Calculated properties

formula, space group, case, method, remark, volume per atom [Å^3/atom], experiment
monoclinic CoGeSi, #11, -, DFT (PBEsol), -, 13.4, -
tetragonal BaMnGa₂Ge, #123, -, MACE-MPA-0 (machine-learned potential), -, 22.4, -
tetragonal V₂Ir₃In, #123, -, r2SCAN meta-GGA, -, 14.7, -
SrCu2Se2, P-3m1, -, DFT-LDA, -, 19.7, -
4H-ZnS, P63mc, -, PET-MAD-S 1.6+D3(BJ) (machine-learned potential), -, 19.3, "volume 19.81 Å³/atom (4-layer polytype, diffraction)"
orthorhombic Ag₂PdS₂, #36, -, HSE06 hybrid DFT, doubtful: it relaxed to a cell whose proportions differ from the given one's by over 8%, 19.7, -
monoclinic CdGeAsSb, #9, +2% biaxial strain in the (100) plane, PBE0-1/3, -, 28.6, -
trigonal Ba₃NbSn₂O₉, #164, -, DFT (PBEsol), -, 14.5, -
YAu3Ge, P4mm, -, GAM, -, 21.6, -
tetragonal Pb₃CGe₂, #119, -, HSE06 hybrid DFT, -, 26.9, -
AlB2N3, P3m1, at 5 GPa, r2SCAN meta-GGA, -, 7.3, -
tetragonal InGa₂P₂As, #119, -, GFN1-xTB (tight binding), -, 23.7, -
trigonal MgTlO₆I, #149, at 8 GPa, r²SCAN+rVV10, -, 11.4, -
orthorhombic ZrTiW₂N₂, #38, -, r2SCAN meta-GGA, -, 13.2, -
monoclinic K₂SnHfSe₄, #10, -, r2SCAN meta-GGA, -, 28.2, -
trigonal NbRuC, #156, -, DFT (PBEsol), -, 12.6, -
hexagonal Ta₂Nb₃VN₆, #187, -, LAK, -, 10.8, -
cubic RhIr₇, #225, -, BEEF-vdW, -, 14.6, -
orthorhombic Ca₃SiO, #74, -1.2% uniaxial strain along [010], DFT (PBEsol), -, 20.1, unstrained Ca3SiO (Pnma): volume 20.98 Å³/atom (diffraction)
Ti3MoGe2, P4/mmm, -, PET-MAD-S 1.6 (machine-learned potential), -, 15.7, -
rhombohedral Ba₂LaRuO₆, #148, -, r2SCAN meta-GGA, not the ground state, 15.7, Ba2LaRuO6 (P-1): volume 15.59 Å³/atom (diffraction)
orthorhombic ZrRuFeSi, #44, -, TM, -, 13.8, -
monoclinic Sc₂SnGeO₇, #8, -, rigid-ion Morse (force field), doubtful: it relaxed to a cell whose proportions differ from the given one's by over 8%, 13.9, -
hexagonal Hf₂CN, #194, -, DFT (PBEsol), -, 12.2, -
tetragonal AgY₂AsTe₂, #119, -, PET-MAD-S 1.6 (machine-learned potential), -, 35.6, -
tetragonal Nb₁₀MnRe, #139, -, HSE03, -, 17.0, -
cubic Sc₃AlN₄, #221, at 5 GPa, WC, -, 10.4, -
cubic CrMn₂Ga, #225, -, PET-OMat-S (machine-learned potential), -, 11.9, -
tetragonal Ir₂Ag, #139, -, r2SCAN meta-GGA, -, 15.3, -
GaNH2, R3m, -, PET-MAD-S 1.6+D3(BJ) (machine-learned potential), -, 10.4, -
rhombohedral VNbMoP₃, #146, -0.8% biaxial strain in the (0001) plane, SOGGA, -, 14.0, -
AgCuSn, Pmc21, -, PET-OMat-S (machine-learned potential), -, 19.0, -